Simulation summary

Compound, Symmetry, System, observed, Functional, Remark, Result
BaCu2SiSe2Te2, "C2, no. 5", -, -, HSE, -, lowest Γ-point phonon frequency excluding acoustic modes (imaginary reported as negative) 38.21 cm-1
HgPSeS2, "C2/m, no. 12", on the lattice of ZnPSeS2, -, HSE06+D3, -, lowest Γ-point phonon frequency excluding acoustic modes (imaginary reported as negative) -28.55 cm-1
TiLi, "P4/nmm, no. 129", -, -, r²SCAN, -, mass per unit volume 2.437 g/cm3; average nearest-neighbor distance 2.787 Å; unit-cell parameter a 2.829 Å
SrCaF2Br2, "P-1, no. 2", -, -, GGA-PBEsol, -, V/N 25 Å^3/atom
MgCd5S2Te4, "P3m1, no. 156", at 3 GPa, -, GGA-PBEsol, -, computed band gap 0.2 eV
ScZr3, Pmm2, -, -, MACE-MPA-0 (machine-learned potential), without LO-TO splitting, highest-frequency Γ mode without LO–TO splitting 144 cm-1
Ti2VSi3, Amm2, -, -, PET-OMat-S (machine-learned potential), -, "Voigt–Reuss–Hill shear modulus 72.19 GPa; VRH Young's modulus 185.7 GPa; ν (Hill average) 0.286; aggregate compressional wave velocity VP 7.282 km s⁻¹; speed of sound (shear waves, polycrystal) 3.986 km s⁻¹; Debye temperature from elastic constants 548.2 K"
La2InSn, "P4/mmm, no. 123", -, -, HSE, without LO-TO splitting, highest-frequency Γ mode without LO–TO splitting 131 cm-1
AlTaO4, "F-43m, no. 216", -, -, r²SCAN, without LO-TO splitting, highest-frequency Γ mode without LO–TO splitting 1067 cm-1
SrIn2O4, Pnma, -1.2% uniaxial strain along [001], "unstrained SrIn2O4 (orthorhombic, Pnma): band gap = 3.8 eV (powder, UV-vis diffuse reflectance)", MGGAC, -, computed minimum direct band gap 3.027 eV
H3BOF4, P-1, at 4.5 GPa, -, rVV10, without LO-TO splitting, highest-frequency Γ mode without LO–TO splitting 3160 cm-1
ZrPdSn, "F-43m, no. 216", +2% biaxial strain in the (111) plane, -, GW (G0W0 from PBEsol), -, computed band gap 0.5 eV
CuPd2Sn, "Fm-3m, no. 225", -, -, HISS+SOC, without LO-TO splitting, highest-frequency Γ mode without LO–TO splitting 181 cm-1
Sc2Ni2Si, "Immm, no. 71", -2.25% biaxial strain in the (001) plane, -, r²SCAN, -, density of states N(E) averaged over approximately EF ± 0.2 eV 0.757 states/eV per atom; strain-induced change in total energy 13.29 meV per atom; mean in-plane stress (negative in compression) -6.379 GPa
CsNbBr6, "R-3m, no. 166", on the lattice of CsNbCl6, -, r²SCAN, -, computed minimum direct band gap 1.401 eV
Cu2FeCl4, "I-42m, no. 121", -, -, HSE, -, V/N 24 Å^3/atom
Mg2Zn2S3Te, "P3m1, no. 156", at 6 GPa, -, r²SCAN, -, V/N 21 Å^3/atom
FeMo5Ge2, P-4m2, -, -, HSE, -, V/N 15 Å^3/atom
Ba3ZrSnPbO9, "P3m1, no. 156", -, -, GGA-PBEsol, -, electron effective mass 0.29 m0
Hg2Cd2SeTe3, "Fmm2, no. 42", -, -, GGA-PBEsol, -, "lowest Γ-point phonon frequency excluding acoustic modes (imaginary reported as negative) 24.64 cm-1; lattice thermal conductivity at 300 K, averaged over x, y and z 1.577 W m⁻¹ K⁻¹; isotropic average of the lattice thermal conductivity tensor at 300 K in the absence of isotopic disorder 1.582 W m⁻¹ K⁻¹"
Sr2HfSe4, I4/mmm, on the lattice of Ba2HfSe4, -, GGA-PBEsol, -, computed minimum direct band gap 0.582 eV
Sr2IrH5, "I4mm, no. 107", +2.4% uniaxial strain along [001], -, HSE, -, lowest Γ-point phonon frequency excluding acoustic modes (imaginary reported as negative) 110.1 cm-1
Sc6YInO12, R-3, -, -, GGA-PBEsol, doubtful, harmonic average of the effective mass of holes over crystal directions 1.987 m0
Ag2WS4, "I-42m, no. 121", on the lattice of Ag2WSe4, -, rVV10, -, lowest Γ-point phonon frequency excluding acoustic modes (imaginary reported as negative) 40.14 cm-1